Computed values

DFT-PBEsol predicts that La2PdCuGe2 (P-6m2) (+0.8% uniaxial strain along [1-100]) has a V/N of 21.9 Å3/atom.
SevenNet-0+D3(BJ) (machine-learned potential) predicts that H3OCl (R3m) has a V/N of 11.6 Å3/atom.
r2SCAN+D3(BJ) predicts that W3MoS3Se5 (P3m1) (at 3 GPa) has a V/N of 18.5 Å3/atom.
DFT-HSE06 predicts that TaPSe (Immm) has a V/N of 17.2 Å3/atom.
DFT-PBEsol gives BaSrSc2Te6 (Cm) a V/N of 35.6 Å3/atom.
r2SCAN+D3(BJ)-ATM predicts that Li2InBr3 (P-4m2) (at 4 GPa) has a V/N of 23.4 Å3/atom.
DFT (LDA) predicts that Ba2Mg2Te3Se (Pm) has a V/N of 30.7 Å3/atom.
DFT-PBEsol gives KInS (P2_1/m) a V/N of 28.8 Å3/atom.
WC gives Nb3CoAl3Ge2 (P-62m) a V/N of 15.1 Å3/atom.
When VRu (Pm-3m) is measured, the volume is 13.37 Å³/atom (diffraction). DFT-r2SCAN predicts that B2 VRu (Pm-3m) has a V/N of 13.3 Å3/atom.
DFT-r2SCAN gives SrYAuS3 (Cmcm) a V/N of 22.9 Å3/atom.
MACE-MPA-0 (machine-learned potential) predicts that TaFe4Pd (F-43m) has a V/N of 13.1 Å3/atom.
DFT-PBEsol predicts that La2CaNi2 (Cmmm) has a V/N of 25.4 Å3/atom.
DFT (LDA) gives HfSnS2Te2 (P3m1) a V/N of 25.4 Å3/atom.
PET-OMat-S (machine-learned potential) predicts that Fe5Ga (C2/m) has a V/N of 11.8 Å3/atom.
MACE-MPA-0 (machine-learned potential) predicts that ZrNbV4 (F-43m) has a V/N of 15.7 Å3/atom.
rev-vdW-DF2 gives Mg2BC2 (I4/mmm) a V/N of 11.5 Å3/atom.
DFT-HSE06 predicts that ordered Mg0.75Hg0.25Te (P-43m) has a V/N of 34.1 Å3/atom.
DFT-r2SCAN gives HfTiSe4 (Pmn21) a V/N of 25.3 Å3/atom.
PET-OMat-S (machine-learned potential) gives Au2CdI4 (I-42m) a V/N of 39.1 Å3/atom.
DFT-PBEsol gives Sc3AlSi2 (Immm) a V/N of 18.3 Å3/atom.
MACE-MPA-0 (machine-learned potential) gives Bi2Si2O7 (C2/m) (at 12 GPa) a V/N of 12.5 Å3/atom.
DFT-PBEsol gives CaP (P-6m2) a V/N of 23.4 Å3/atom.
HSEsol predicts that WRuRhPt (Pmmm) has a V/N of 13.9 Å3/atom.